Simulation summary

At the HSE06@PBE level, Sr2BiNbO6 (I4/m) shows a calculated band gap of 3.5 eV.
According to PBE0, AsGa$_{6}$P$_{4}$Sb (Cm, no. 8) has a calculated band gap of 1.6 eV.
At the HSEsol level, Ru2CaBaO6 (Imm2) (cell parameters taken from BaSrRu2O6) shows a calculated band gap of 0.0 eV.
According to DFT (LDA), Bi$_{4}$Ni$_{3}$ (C2/m, no. 12) (biaxial ε$_{∥}$ = +2%, (001) plane) has a calculated band gap of 0.0 eV.
According to DFT (LDA), Ti3CuAl2 (P2/m) has a calculated band gap of 0.0 eV.
At the TPSS level, Pb2SSe (R-3m) (+1.5% biaxial strain in the (0001) plane) shows a calculated band gap of 0.3 eV. Experimentally, unstrained PbS0.5Se0.5 (alloy, Fm-3m) has a band gap of 0.33 eV (300 K).
According to MS2, O$_{6}$ScSn$_{2}$Ta (P4/mmm, no. 123) (lattice fixed to that of Sn$_{2}$AlTaO$_{6}$) has a calculated band gap of 1.3 eV.
According to GW (G₀W₀@PBE), wurtzite GaAs (P63mc) (-1% biaxial strain in the (10-10) plane) has a calculated band gap of 1.2 eV. Measurements on unstrained GaAs (F-43m) find a band gap of 1.4 eV (300 K).
At the rev-vdW-DF2 level, B$_{4}$W (Immm, no. 71) (biaxial ε$_{∥}$ = -0.75%, (001) plane) shows a calculated band gap of 0.0 eV.
According to DFT (PBE), SnTe$_{2}$Zn (R3m, no. 160) has a calculated band gap of 0.3 eV.
According to PBE+D3, Cu3BiP2Cl2 (Fmm2) has a calculated band gap of 0.2 eV.
According to DFT (PBE), B$_{6}$CoFe$_{5}$ (Amm2, no. 38) has a calculated band gap of 0.0 eV.
According to hybrid DFT (HSE06), zinc-blende AlP (F$\bar{4}$3m, no. 216) has a calculated band gap of 2.4 eV. Experimentally, it has a band gap of 2.45 eV (zincblende, 298 K, indirect).
At the PBE0 level, cubic CaZrO3 (Pm-3m) shows a calculated band gap of 5.7 eV.
According to optB88-vdW, O$_{2}$Si (Ibam, no. 72) (external pressure of 8 GPa) has a calculated band gap of 5.1 eV. In the lab, O2Si (phase not stated) at ambient pressure shows a band gap of 9.0 eV (indirect).
According to GW (G₀W₀@PBE), PtS (P42/mmc) (+1.5% biaxial strain in the (100) plane, other dimensions held) has a calculated band gap of 1.0 eV. In the lab, unstrained PtS (tetragonal, B17, P42/mmc) shows an optical gap of 0.8 eV (polycrystal).
According to PBE+D3, tetragonal AgGaS$_{2}$ has a calculated band gap of 1.1 eV. As measured, it has a band gap of 2.73 eV.
At the DFT (PBEsol) level, a 2D slab of As$_{2}$Te$_{3}$ shows a calculated band gap of 0.8 eV.
At the PBE+D3(BJ) level, CdMgO$_{6}$Zn$_{4}$ (Cm, no. 8) (ε_[010] = -2.4%, uniaxial) shows a calculated band gap of 0.7 eV.
According to WC, a sheet of BaGeO2 (remark: doubtful: the pseudopotential, basis or grid may have caused an error) has a calculated band gap of 2.6 eV.
At the DFT (PBEsol) level, Cd3MnO4 (Pm-3m) (-4.5% uniaxial strain along [001], other dimensions held) shows a calculated band gap of 0.0 eV.
According to DFT (PBEsol), cinnabar-type CdTe (remark: doubtful: the gap is so narrow that the bands may be crossed or inverted) has a calculated band gap of 0.1 eV. Experimentally, CdTe (F-43m) has a band gap of 1.45 eV (298 K).
At the PBE+D3(BJ) level, S$_{4}$TaW (P$\bar{6}$m2, no. 187) (uniaxial strain ∥ [11$\bar{2}$0]: +1.6%, transverse dimensions constant) shows a calculated band gap of 0.0 eV.
At the PBE+D3(BJ) level, AlVO2Se2 (P-6m2) (at 2 GPa) shows a calculated band gap of 0.0 eV.